1. double perovskite Ba2YNbO6: GW (G₀W₀@PBE) theoretical smallest direct gap 4.379 eV; vs experiment: band gap = 3.8 eV (powder, diffuse reflectance)
2. B2 CoFe (Pm-3m), -2% uniaxial strain parallel to [110]: DFT-PBE volume 11.4 Å³/atom; vs experiment: unstrained CoFe (Pm-3m): volume = 11.66 Å³/atom (diffraction)
3. O1 S1 Th1 (P4/nmm): DFT (LDA) theoretical band gap 0.84 eV; vs experiment: optical gap = 2.22 eV (at an unstated temperature, by optical absorption, on a single crystal)
4. Sr2MnMoO6 (Fm-3m), at 2 GPa: optB88-vdW (remark: doubtful) net moment 0.10 μB/atom
5. Mn1 S1 (P63/mmc), at 20 gigapascals: DFT-r2SCAN theoretical band gap 0.00 eV
6. Cd3Mn2Te5 (R-3m), spins alternating (10-10) planes: DFT-r2SCAN net moment 0.00 μB/atom
7. Ba2 Br2 O1 (Cmmm): RPBE theoretical smallest direct gap 3.286 eV
8. Co1 Fe1 Mn2 (P4/mmm): DFT (LDA) density of states at the Fermi level 1.148 states/eV per atom, mean Fermi velocity 1.978 10⁵ m/s, spin polarisation near the Fermi level 72.58 %, largest spin moment on one atom 2.030 μB